1. ordered Al0.75Ga0.25P (P-43m): DFT-PBEsol maximum zone-centre vibrational frequency of the computational cell 433.7 1/cm, excess enthalpy over a mechanical mixture of F-43m AlP and F-43m GaP 3.125 meV/atom
2. ordered Ta0.75Nb0.25C (Cmmm): SevenNet-l3i5 (machine-learned potential) K_0 316 GPa
3. zircon-type LuPO4: HSE06@PBE calculated electronic band gap 8.0 eV; vs measured: band gap 8.3 eV
4. Al3GaSb2As2 (P-4m2): PET-OMat-S (machine-learned potential) (remark: doubtful) direction-averaged lattice contribution to the thermal conductivity at 300 K 19.49 W/(m·K), lattice contribution to the thermal conductivity normal to the c axis at 300 K 22.34 W/(m·K), κ_L,c(300 K) 13.78 W/(m·K), isotropic average of the lattice thermal conductivity tensor at 300 K in the absence of isotopic disorder 19.73 W/(m·K)
5. LiAsH6 (R-3): DFT (r2SCAN) E_form 0.3 eV atom⁻¹
6. TiZr2HfN4 (I-4m2): SevenNet-l3i5 (machine-learned potential) minimum optical phonon frequency ω_min at the Γ point (imaginary modes negative) 140.1 1/cm
7. CuAu-ordered Ga2PAs (P-4m2), +1.5% biaxial strain in the (001) plane: DFT-PBEsol unit-cell parameter a 3.982 Å, cell parameter along the c axis 5.469 Å, D_calc 4.699 g/cc, mean NN distance 2.401 Å, shortest center-to-vertex distance in the Ga coordination polyhedron 2.387 Å, longest Ga bond length in the first coordination shell 2.444 Å
8. RhLaSi3 (I4mm), same cell size and shape as LaRhGe3: DFT-PBE electronic DOS in a window of about ±0.2 eV centered on the Fermi energy 0.378 states/eV per atom
9. TaP (I4_1md), external pressure of 2 GPa: DFT-PBEsol change in cell volume -0.890 %
10. AlCuRu (F-43m): PET-OMAD-S (machine-learned potential) (remark: without LO-TO splitting) top zone-centre optical mode 292 1/cm
11. NiAs-type NiTe: DFT-PBEsol (remark: doubtful) electronic DOS in a window of about ±0.2 eV centered on the Fermi energy 0.587 states/eV per atom, mean carrier speed at the Fermi energy 4.934 10⁵ m/s, directionally averaged bare plasma frequency 6.014 eV, unscreened plasma frequency along c 6.734 eV
12. marcasite RuP2: PET-OMAD-S (machine-learned potential) cell volume per atom 14 Å³ per atom; vs measured: volume 14.42 Å³/atom (diffraction)
13. In2GaP3 (P3m1): DFT-PBEsol minimum optical phonon frequency ω_min at the Γ point (imaginary modes negative) 46.78 1/cm, direction-averaged lattice contribution to the thermal conductivity at 300 K 33.69 W/(m·K), lattice contribution to the thermal conductivity normal to the c axis at 300 K 34.86 W/(m·K), κ_L,c(300 K) 31.36 W/(m·K), isotropic average of the lattice thermal conductivity tensor at 300 K in the absence of isotopic disorder 34.21 W/(m·K)
14. hexagonal close-packed La: DFT (LDA) electronic DOS in a window of about ±0.2 eV centered on the Fermi energy 1.875 states/eV per atom, mean carrier speed at the Fermi energy 3.324 10⁵ m/s
15. zinc blende BP (F-43m), ε_[001] = +2.4%, uniaxial: GFN1-xTB (tight binding) directional harmonic mean hole mass ⟨1/m_h*⟩⁻¹ 0.233 mₑ, strain-induced change in total energy 5.596 meV/atom, uniaxial stress (tension positive) 6.291 GPa
16. PbCa3Te4 (Pm-3m): PW91 (remark: doubtful: it includes the strain energy of another functional's geometry) excess enthalpy over a mechanical mixture of Fm-3m CaTe and Fm-3m PbTe 12.10 meV/atom